Computed values

Measurements on unstrained InN (P63mc) find a volume of 15.39 Å³/atom (diffraction). Calculations on InN (+0.5% isotropic strain within the (0001) plane) with SevenNet-l3i5 (machine-learned potential) yield a volume per atom of 16 A^3/atom. Calculations on Mg4Se3S (space group P-43m) with PET-OMat-S (machine-learned potential) yield a volume per atom of 26 A^3/atom. With PBE+U, we obtain for hexagonal Gd3Fe11Si4 (space group P6/mmm) a volume per atom of 14 A^3/atom. In the lab, Cs2AgSbCl6 (Fm-3m) shows a volume of 30.32 Å³/atom (213 K, diffraction). With DFT (PBEsol), we obtain for tetragonal Cs2AgSbCl6 (space group P4/mmm) (P4/mmm site ordering, fraction of unlike pairs = 33%) a volume per atom of 30 A^3/atom. With DFT (PBEsol), we obtain for orthorhombic ZnGa2Se4 (space group Ama2) a volume per atom of 24 A^3/atom. Experimentally, BPO4 (P3121) at ambient pressure has a volume of 9.48 Å³/atom (diffraction). Calculations on trigonal BPO4 (space group P3121) (at 15 gigapascals) with PET-OMat-S (machine-learned potential) yield a volume per atom of 9 A^3/atom. With DFT (PBE), we obtain for tetragonal Hg2PbP2 (space group P-4m2) (at 1.5 gigapascals) a volume per atom of 23 A^3/atom. Calculations on trigonal ordered Hf0.5Ti0.5S2 (space group P-3m1) with r2SCAN+rVV10 yield a volume per atom of 21 A^3/atom. Calculations on cubic ReTe2 (space group Pa-3) with AM05 yield a volume per atom of 23 A^3/atom. Calculations on zinc-blende GaSb (space group F-43m) (-1.6% uniaxial strain along [001]) with DFT (PBE) yield a volume per atom of 30 A^3/atom. Calculations on orthorhombic AgCd2CCl (space group Pmm2) (Pmm2 ordering) with r2SCAN+D3(BJ)-ATM yield a volume per atom of 18 A^3/atom. Calculations on orthorhombic BaSrBi (space group Imm2) (-3.6% isotropic strain within the (100) plane) with AM05 yield a volume per atom of 39 A^3/atom. Calculations on B2 YCu (at 2 gigapascals) with DFT (PBEsol) yield a volume per atom of 20 A^3/atom. With SevenNet-0 (machine-learned potential), we obtain for TiCuAl2 (space group Imm2) (+1.5% uniaxial strain along [010]) a volume per atom of 15 A^3/atom. With MACE-MPA-0 (machine-learned potential), we obtain for orthorhombic TaTi3Si2Ge2 (space group Pmmm) a volume per atom of 16 A^3/atom. Calculations on monoclinic PtNi3Si4 (space group Pm) (-0.5% isotropic strain within the (001) plane) with DFT (PBEsol) yield a volume per atom of 13 A^3/atom.